4H-ZnSe [P63mc] / PBE+D3(BJ) / V/N 22.6 Å3/atom [experimental value: ZnSe (F-43m): volume 22.55 Å³/atom (diffraction)]
hexagonal LaYGe$_{4}$ [P6/mmm], 1/1 SL / DFT (PBEsol) / E$_{f}$ -0.64 eV atom⁻¹